First-principles data

rev-vdW-DF2 run on AuAlTeSe in P4mm, tetragonal finished: density of states within about 0.2 eV of the Fermi energy = 0.235 states/eV per atom
DFT-PBEsol run on LaPtAlO6 in P312, trigonal finished: density of states within about 0.2 eV of the Fermi energy = 0.880 states/eV per atom
r2SCAN+D4 run on C10H10F6IN2P in C2/m, monoclinic finished: atomic volume = 11.8 Å3/atom [observed: volume = 12.51 Å³/atom (240 K, diffraction)]
PBEsol+D3(BJ) run on C15H15N3O2 in P-1 finished: computed minimum direct energy gap = 1.408 eV
DFT (LDA) run on Li4SnSiS6 in P1, +3% uniaxial strain along [100] finished: computed band gap = 2.24 eV
PBEsol+DMFT run on BaLaTi2O6 in P4/mmm finished: max. long-lived d moment (PM state) = 0.188 Bohr magnetons, largest instantaneous d-electron local moment = 1.258 Bohr magnetons, QP mass enhancement = 1.398
Hartree-Fock run on SrNiSO6 in P312, trigonal, (0001)-plane biaxial strain: -0.5% finished: computed minimum direct energy gap = 11.76 eV
MACE-MPA-0 (machine-learned potential) run on CoNiGa2 in P4mm, tetragonal finished: compression modulus = 164 GPa
PBEsol+DMFT run on Pb2NiF6 in P-3m1, trigonal, using the Ba2NiF6 cell parameters finished: max. long-lived d moment (PM state) = 1.926 Bohr magnetons, largest instantaneous d-electron local moment = 1.945 Bohr magnetons
DFT (LDA) run on TcF6 in R-3, rhombohedral, at 2 gigapascals finished: density of states within about 0.2 eV of the Fermi energy = 1.553 states/eV per atom
DFT (r2SCAN) run on La2FeO4 in Fmmm finished: density of states within about 0.4 eV of the Fermi energy = 0.272 states/eV per atom, spin polarization around the Fermi energy = -59.90 %, largest atomic spin magnetic moment = 3.315 Bohr magnetons
vdW-DF-cx run on BaVI4 in P2/m, monoclinic finished: atomic volume = 37.8 Å3/atom
DFT (r2SCAN) run on CrPt2 in Cm, monoclinic finished: net spin moment = 1.23 μB/atom
MACE-MPA-0 (machine-learned potential) run on SrCaPd2CuGe3 in P1, triclinic finished: atomic volume = 20.7 Å3/atom
hybrid DFT (HSE06) run on Fe5CoPd2Ni2 in P4/mmm, tetragonal, (001)-plane biaxial strain: +1% (remark: doubtful: it relaxed to a cell whose proportions differ from the given one's by over 8%) finished: computed band gap = 0.00 eV
hybrid DFT (HSE06) run on Be8CoIrAl2 in P-4m2, tetragonal, at 6 gigapascals finished: optical absorption threshold at 10 per micron = 1.471 eV, reflectivity R(λ = 589 nm) = 43.22 %, RI at 589 nm = 4.524, extinction coefficient κ (λ = 589 nm) = 1.166, RI at 193 nm = 2.450, extinction coefficient κ (λ = 193 nm) = 2.457